Computed values

* NaNiO2 in Cmcm, spins ferromagnetic: LDA magnetization M 0.25 μB per atom
* MnZn4 in Im-3m: PW91 (remark: not the ground state) magnetization M 0.00 μB per atom
* MnFe3Ni3Co in Pmm2, at 6 GPa: r2SCAN magnetization M 1.99 μB per atom
* rutile VO2 in P42/mnm, +3% uniaxial strain along [100]: LAK magnetization M 0.33 μB per atom
* CoPt2RuSi4 in Pm, at 6 GPa: SCAN magnetization M 0.03 μB per atom
* CoFe3Ni5Pt3 in Pmmm, sheared by +2.25% between the [001] and [100] axes: PBEsol magnetization M 1.25 μB per atom
* Heusler MnCo2Si in Fm-3m, at 7.5 GPa: WC magnetization M 1.25 μB per atom [experiment: MnCo2Si (full-Heusler, Fm-3m) at ambient pressure: saturation moment per atom = 1.27 μB (bulk)]
* lithium iron nitride in Ibam, uniaxial strain ε = -0.5% along [010]: PBEsol magnetization M 0.12 μB per atom
* Co6MoZr in Pmm2: WC magnetization M 0.48 μB per atom
* Co3FeNi in Cm, (001)-plane biaxial strain: -2.25%: PBEsol magnetization M 1.57 μB per atom
* Cl6MoV in P-31m, lattice fixed to that of VMoBr6: RPBE magnetization M 0.58 μB per atom
* Co3HfP2 in P6/mmm: LDA (remark: doubtful) magnetization M 0.12 μB per atom
* CoIn in Pm-3m: PW91 magnetization M 0.21 μB per atom
* SmS in Fm-3m: WC magnetization M 2.92 μB per atom
* L12-ordered Fe3Pt, uniaxial ε_[001] = +2%, ε_⊥ = 0: PBEsol magnetization M 2.05 μB per atom [experiment: unstrained Fe0.75Pt0.25 (alloy, Fm-3m): saturation moment per atom = 2.2 μB (magnetization)]
* 2H-barium manganite in P63/mmc, under 4.5 GPa pressure: PBEsol (remark: not the ground state) magnetization M 0.59 μB per atom
* FeN2Pb2 in I4/mmm: PBEsol (remark: not the ground state) magnetization M 0.64 μB per atom
* Co2Fe3 in R-3m: PBE magnetization M 2.17 μB per atom
* Co3Mn in Pm-3m: PBEsol magnetization M 0.33 μB per atom [experiment: Co0.75Mn0.25 (alloy, Fm-3m): saturation moment per atom = 0.5 μB (magnetisation)]
* ordered CoSi0.5Ge0.5 in P4/mmm, uniaxial strain ε = -1% along [110]: vdW-DF2 magnetization M 0.31 μB per atom
* Eu2Ga10Ni in I4/mmm: PBE+U magnetization M 0.00 μB per atom
* TiReSe4 in P-6m2: PBE magnetization M 0.09 μB per atom
* ZrVO4 in P-3m1: PBE+D3(BJ) magnetization M 0.17 μB per atom
* CoCs2F6In in Fm-3m: PBEsol magnetization M 0.22 μB per atom
* B2CoNi2Pt in Fmm2, lattice fixed to that of FeCoNi2B2: PBE magnetization M 0.15 μB per atom
* CdCl2-type cobalt chloride, uniaxial strain ε = +1.6% along [11-20]: LDA+U magnetization M 1.00 μB per atom
* Co2H6SnZr in Amm2, ferromagnetic order: r2SCAN magnetization M 0.28 μB per atom
* MoO6TaV2 in R3: PBEsol magnetization M 0.32 μB per atom
* FeCoAgPb in F-43m, on the lattice of FeCoCuPb: WC magnetization M 1.01 μB per atom
* B2Fe5Si in I4/mcm, uniaxial ε_[001] = +1.5%, ε_⊥ = 0: PBEsol magnetization M 1.11 μB per atom [experiment: unstrained B2Fe5Si (tetragonal Cr5B3-type, I4/mcm): saturation moment per atom = 1.169 μB (powder, 10 K, M(H) magnetisation)]
* BaCuB2O5 in C2, +4.5% biaxial strain in the (001) plane, other dimensions held: PBE magnetization M 0.11 μB per atom
* GaMn3 in Pm-3n, uniaxial strain ε = +0.5% along [111]: r2SCAN magnetization M 2.89 μB per atom [experiment: unstrained GaMn3 (D0_22, I4/mmm): saturation moment per atom = 0.1 μB]